formula, symmetry, case, method, volume [A^3/atom], experiment
chalcopyrite silver aluminum ditelluride, -, -, r²SCAN, 30.7, volume 29.31 Å³/atom (diffraction)
monoclinic Cl2F2Sn, "P2/c, #13", external pressure of 4.5 GPa, r2SCAN+D3(BJ), 17.8, -
Sr4CdPbP2As2, Pm, -, LDA, 27.5, -
cubic Cu2SnZr, "Fm-3m, #225", -, HSE12, 16.5, -
cubic AlBaF6, "Fm-3m, #225", -, LDA, 19.9, -
triclinic Br2ClSc, "P1, #1", -, LDA, 26.6, -
orthorhombic Al3LiTi2, "Cmmm, #65", -, GGA-PBEsol, 15.6, -
alpha-selenious anhydride, -, (001) in-plane biaxial strain of -1%, MACE-MPA-0+D3(BJ) (machine-learned potential), 14.6, "unstrained SeO2 (P42/mbc): volume 14.75 Å³/atom (286 K, diffraction)"
rhombohedral ordered In0.4Ga0.6P0.8Sb0.2, "R3m, #160", -, GGA-PBEsol, 23.9, -
monoclinic titanium(IV) oxide, "C2/m, #12", -, SevenNet-l3i5 (machine-learned potential), 12.1, TiO2 (P42/mnm): volume 10.40 Å³/atom (diffraction)
orthorhombic GaIr, "Pnma, #62", -, HSE, 14.8, GaIr (Pm-3m): volume 13.55 Å³/atom (diffraction)
tetragonal I3Li2Tl, "P-4m2, #115", external pressure of 2 GPa, r²SCAN, 31.6, -